DFT results

Measurements on SiSe2 (bulk chain structure of edge-sharing tetrahedra, Ibam) find a highest zone-centre phonon of 515 cm⁻¹ (Raman). DFT-PBEsol predicts that silicon(IV) selenide [P4$_1$2$_1$2, tetragonal] (remark: without LO-TO splitting) has a highest zone-center phonon of 460 cm-1. DFT-PBEsol gives TaNbP$_2$ [P4/mmm, tetragonal] an elastic constant C33 of 442.8 GPa, an elastic constant C44 of 44.15 GPa, a Drude plasma energy (mean over directions) of 7.873 eV, a Drude plasma energy (in the basal plane) of 7.970 eV, a Drude plasma energy (along c) of 7.676 eV and a resistivity times mean free path, ρλ (mean over directions) of 5.940 10⁻¹⁶ Ω m². DFT-PBEsol predicts that TaMoC$_2$ [P-6m2, hexagonal] has a lowest optical phonon at the zone centre (negative if imaginary) of 160.6 cm⁻¹, a resistivity from phonons at 300 K (in the basal plane) of 23.83 μΩ cm, a resistivity from phonons at 300 K (along c) of 62.37 μΩ cm, an electron-phonon coupling constant λ of 0.602 and an electrons' mean free path at 300 K of 3.837 nm. PET-OMAD-S (machine-learned potential) gives Mg$_3$ZnF$_8$ [Immm, orthorhombic] a volume of 11.2 Å³/atom. DFT-PBEsol gives HfVCSi [P4/mmm, tetragonal] a bulk modulus of 163 GPa. WC predicts that YScAlN$_3$ [P3m1, trigonal] (remark: doubtful: the gap is so narrow that the bands may be inverted) has an electron effective mass of 0.27 m_e. PET-OMat-S (machine-learned potential) predicts that IrCuAl$_2$ [P4/mmm, tetragonal] has a bulk modulus of 159 GPa. DFT-PBE predicts that layered LiRhO$_2$ has a static dielectric constant of 31.4.